PBE gives AgBiP2S6 (P-1) (remark: it relaxed far from the starting structure) an atomic volume of 24.8 Å^3/atom. When it is measured, the volume is 21.67 Å³/atom (293 K, diffraction).